{"formula": "thio-LISICON Li₄GeS₄", "xc": "r²SCAN0", "computed minimum direct band gap [eV]": 4.69, "experiment": "band gap 4.13 eV (orthorhombic)"}
{"formula": "CeWO₄Cl", "sg": "Pc", "case": "after r2SCAN+U structural relaxation", "xc": "LAK", "computed minimum direct band gap [eV]": 0.80}
{"formula": "perovskite barium zirconium trisulfide", "case": "structure relaxed with r2SCAN+rVV10", "xc": "G₀W₀@r²SCAN, plus r²SCAN's shift by spin-orbit coupling", "computed minimum direct band gap [eV]": 2.02, "experiment": "band gap 1.92 eV (single crystal, 295 K, band-to-band photoluminescence)"}
{"formula": "InF3", "sg": "R-3c", "xc": "DFT-PBE", "computed minimum direct band gap [eV]": 4.01, "experiment": "band gap 8.2 eV"}
{"formula": "ilmenite magnesium titanium trioxide", "case": "geometry optimized with r2SCAN", "xc": "TASK", "computed minimum direct band gap [eV]": 4.53, "experiment": "band gap 3.7 eV (geikielite)"}
{"formula": "TlInP2Se6", "sg": "P-1", "case": "on the r2SCAN+rVV10 structure", "xc": "an optimally tuned hybrid with spin-orbit coupling", "computed minimum direct band gap [eV]": 2.57}
{"formula": "Cs2ZnGe3Te8", "sg": "P212121", "xc": "DFT-PBEsol", "computed minimum direct band gap [eV]": 0.43, "experiment": "band gap 1.07 eV (orthorhombic)"}
{"formula": "K₃NaSn₃Se₈", "sg": "P4/nbm", "xc": "HSE06, corrected for spin-orbit coupling", "computed minimum direct band gap [eV]": 2.37}
{"formula": "orthorhombic perovskite strontium hafnium oxide", "sg": "Pnma", "case": "geometry optimized with r2SCAN", "xc": "G₀W₀@r²SCAN", "computed minimum direct band gap [eV]": 6.65, "experiment": "SrHfO3 (Pnma): band gap 6.1 eV (film, spectroscopic ellipsometry)"}
{"formula": "scheelite-type barium molybdate(VI)", "sg": "I4₁/a", "case": "geometry optimized with r2SCAN", "xc": "HISS", "computed minimum direct band gap [eV]": 6.31, "experiment": "optical gap 4.47 eV (scheelite, powder, ball-milled 30 min at 850 rpm, crystallite size 27 nm, UV-Vis absorption)"}
{"formula": "delafossite LaCuO2", "sg": "R-3m", "xc": "r²SCANh", "computed minimum direct band gap [eV]": 3.67}
{"formula": "α-sodium vanadium trioxide", "xc": "AM05", "computed minimum direct band gap [eV]": 3.32, "experiment": "band gap 3.1 eV (powder, 295 K, diffuse reflectance)"}
{"formula": "K2Mo3O10", "sg": "C2/c", "xc": "r²SCANh", "computed minimum direct band gap [eV]": 4.66}
{"formula": "aragonite CaCO3", "sg": "Pnma", "xc": "r²SCANh", "computed minimum direct band gap [eV]": 5.93}
{"formula": "YCd₄O(BO₃)₃", "sg": "Cm", "xc": "vdW-DF2", "computed minimum direct band gap [eV]": 1.87}
{"formula": "SrMn₂As₂", "sg": "P3̄m1", "xc": "DFT-HSE06", "computed minimum direct band gap [eV]": 1.85}
{"formula": "Er₃Al₅O₁₂ garnet", "xc": "LAK", "remark": "4f levels left out", "computed minimum direct band gap [eV]": 5.46}
{"formula": "NiCr2O4", "sg": "Fd-3m", "xc": "PBE0", "computed minimum direct band gap [eV]": 4.41, "experiment": "optical gap 1.8 eV (spinel, ceramic, 298 K, direct-transition plot, UV-Vis absorption)"}
{"formula": "B6P", "sg": "R-3m", "case": "on the r2SCAN structure", "xc": "G₀W₀@r²SCAN", "computed minimum direct band gap [eV]": 3.65}
{"formula": "δ-caesium lead triiodide", "xc": "HSE06+D3", "computed minimum direct band gap [eV]": 3.24}
{"formula": "WCl₆ (tungsten(VI) chloride)", "sg": "R3̄", "xc": "PBE0", "computed minimum direct band gap [eV]": 3.75}
{"formula": "kamiokite (Fe₂Mo₃O₈)", "xc": "r²SCAN0", "computed minimum direct band gap [eV]": 2.98, "experiment": "band gap 1.08 eV (300 K, ellipsometry)"}
{"formula": "Bi₁₂GeO₂₀", "sg": "I23", "xc": "B3LYP", "computed minimum direct band gap [eV]": 4.41}
{"formula": "VOCl", "sg": "Pmmn", "xc": "r²SCANh", "computed minimum direct band gap [eV]": 2.36, "experiment": "band gap 2.0 eV"}